DFT results

Within PBE0@PBE, a sheet of InGaSe2 (P3m1) (2 layers) (remark: doubtful) is found to have an E_vac − E_VBM of 6.1 eV.

In experiments on SrSe (Fm-3m), the electron affinity is 1.77 eV (temperature dependence of conductivity and thermionic emission). Within HSE06@PBE, a (110) slab of rock salt strontium selenide (19.7 Å film) is found to have a CBM depth below vacuum of 2.0 eV.

A neutral C_i center in Al4CuRu (I422, tetragonal) (24-atom cell, from the pure elements) was studied in GGA-PBEsol, where its ΔEf equals 0.7 eV.

GeSb2S2Te2 (R3m) was studied in GGA-PBEsol, where its electron band mass equals 0.17 m_0.

ordered Al0.5Ga0.5P0.5As0.5 (I2_12_12_1, orthorhombic) was studied in PET-MAD-S 1.6+D3(BJ) (machine-learned potential), where its volume equals 21 Å³/atom.

A neutral Vac_P center (site 5 of 6) in Al5GaP6 (Cm, monoclinic) (36-atom cell) was studied in DFT-LDA (remark: doubtful), where its total magnetization of the cell equals 0.001 μB and its largest atomic spin magnetic moment equals 0.000 μB.

An atomically thin sheet of Hf2S6Ti (C2/m, monoclinic) (1 layer) was studied in PBE+D3(BJ), where its E_vac − E_VBM equals 6.1 eV.

Within GFN1-xTB (tight binding), ordered GaP0.25As0.5Sb0.25 (P-42m, tetragonal) is found to have a compression modulus of 60 GPa.

A (100) film of NaFeAs (about 14 Å thick (on the ordered crystal's own axes)) was studied in GGA-PBEsol (remark: doubtful: the cells may be in different spin or electronic states, so their differences needn't come from the stated change), where its E_vac − EF equals 3.4 eV.

Within GGA-PBE, a slab model of the (11-20) surface of CoPt (about 8 Å thick ({110} on the underlying cubic axes)) is found to have an E_vac − EF of 4.9 eV.

Measurements on AlAs (F-43m) find an electron affinity of 3.5 eV (300 K). Within GGA-PBEsol, the (110) surface of zinc-blende AlAs (F-43m) (10.1 Å film) is found to have a CBM depth below vacuum of 4.7 eV.

A neutral Vac_Al center (next to 12 Al) in titanium trialuminide (C2/m, monoclinic) (24-atom cell, Ti-rich) was studied in PET-OMat-S (machine-learned potential), where its ΔEf equals 0.5 eV.

AlBN2 (Cm, monoclinic) was studied in SCAN, where its electron band mass equals 0.74 m_0.

Within HSEsol, a neutral Ti_W center in N2TiW (Pmm2, orthorhombic) (32-atom cell) (remark: doubtful: the moment doesn't fit the electron count, so bands are partly filled on this k-mesh) is found to have a total magnetization of the cell of 0.749 μB and a largest atomic spin magnetic moment of 0.224 μB.

ordered InAs0.25P0.75 (P-43m, cubic) was studied in DFT-LDA, where its max. Γ phonon freq. (computed cell) equals 318.1 1/cm and its excess enthalpy over a mechanical mixture of F-43m InAs and F-43m InP equals 4.403 meV/atom.

ordered Zn0.75Cd0.25O (P-43m, cubic) was studied in GGA-PBEsol, where its Hill shear modulus equals 31.37 GPa, its polycrystalline Young's modulus (Hill) equals 87.30 GPa, its max. Γ phonon freq. (computed cell) equals 510.5 1/cm, its excess enthalpy over a mechanical mixture of F-43m ZnO and F-43m CdO equals 21.46 meV/atom, its Poisson's ratio (Voigt–Reuss–Hill average) equals 0.391 and its polycrystalline longitudinal sound velocity equals 5.402 km/s.